According to PBEsol, Cd2Hg5S4Se3 in R3m has a formation energy per atom of -0.29 eV per atom.

According to PBEsol, cubic UNi4Zn in F-43m has a volume of 12.9 Å^3/atom.

At the SevenNet-l3i5 (machine-learned potential) level, orthorhombic lithium uranate in Cmmm shows a volume of 13.3 Å^3/atom. When Li2UO4 (Pnma) is measured, the volume is 11.73 Å³/atom (diffraction).

At the r²SCAN level, cubic RuRhP in F-43m shows a formation energy per atom of -0.60 eV per atom.

According to r²SCAN, hexagonal PbRhO3 in P63/mmc (remark: doubtful: two programs disagree under PBEsol) has a RI at 193 nm of 1.606.

According to MACE-MPA-0 (machine-learned potential), cubic Rh3Au in Pm-3m (lattice fixed to that of Pt3Au) (remark: without LO-TO splitting) has a highest phonon wavenumber at q = 0 (without LO–TO splitting) of 150 cm⁻¹.

At the PBEsol level, cubic IrGe2 in Fm-3m shows a C44 of 28.47 GPa, a Poisson's ratio from the Hill-averaged bulk and shear moduli of 0.423, an isotropic aggregate V_P of 4.219 km s⁻¹, a S-wave velocity of the polycrystalline material of 1.544 km s⁻¹ and a Debye temperature from elastic constants of 202.4 K.

According to DD-PBE0, trigonal Ca2MnS3 in P-3m1 (remark: not the ground state) has a magnetic moment per atom of 0.83 μB per atom.

At the HSE06 level, tetragonal Yb2PdAuSb2 in P-4m2 shows a computed band gap of 0.00 eV.

According to PET-OMAD-S (machine-learned potential), MgZr2ScRu2 in I4/mmm has a formation energy per atom of -0.41 eV per atom.

According to LDA, monoclinic AuAgGe4P4 in P2/c has a density of electronic states g(E) within roughly 0.4 eV on either side of the Fermi level of 0.302 states/eV per atom.

According to AM05, tetragonal LaMnIn5 in P4/mmm has a density of electronic states g(E) within roughly 0.2 eV on either side of the Fermi level of 0.639 states/eV per atom, a spin polarization near the Fermi level of -30.15 % and a largest local magnetic moment (spin contribution) of 2.926 μ_B.

At the mTASK level, monoclinic C2H6Cd in P21/c shows an effective mass of electrons of 0.76 m_e.

At the TPSS level, trigonal Ga2SiGeO6 in P31m shows an effective mass of electrons of 0.30 m_e.

According to r²SCAN, tetragonal indium monotelluride in I4/mcm (+0.8% strain applied along the [001] axis) has a median optical excitation energy of 3.233 eV, a ΔE vs. the undeformed cell of 0.325 meV atom⁻¹ and a uniaxial stress (tension positive) of 0.385 GPa.

At the PBEsol level, monoclinic Sr2Si3O8 in C2/m shows a computed direct gap E_g,dir of 4.190 eV.

According to SevenNet-0 (machine-learned potential), AgAuGeO2 in C2/c (remark: doubtful: it relaxed to a cell whose proportions differ from the given one's by over 8%) has a min. optical phonon freq. at Γ (imag. as negative) of -26.40 cm⁻¹.

At the vdW-DF-C09 level, cubic LiZrRhGe in F-43m (remark: doubtful) shows an effective mass of electrons of 4.91 m_e.

At the r²SCAN level, a two-dimensional (2D) nanosheet of B2NSb (remark: without LO-TO splitting) shows a highest phonon wavenumber at q = 0 (without LO–TO splitting) of 1129 cm⁻¹.

At the RPA@r²SCAN level, tetragonal V5RhSi2 in P-4m2 shows a formation energy per atom of -0.54 eV per atom.

According to r²SCAN+rVV10, monoclinic HfH4 in C2/c (at 2 GPa) has a density of electronic states g(E) within roughly 0.2 eV on either side of the Fermi level of 0.045 states/eV per atom.

According to HSE06, monoclinic CuMgAlSe3 in Cm has a volume of 23.3 Å^3/atom.

According to r²SCAN, monoclinic Sr2Mg2ZnHg3Si4 in Pm has a density of electronic states g(E) within roughly 0.4 eV on either side of the Fermi level of 0.148 states/eV per atom and a configurational energy relative to the ordered Cm structure containing 39% unlike pairs of 0.360 meV atom⁻¹.

At the HSE06 level, Sn5Se5S in Cm shows a computed band gap of 0.00 eV.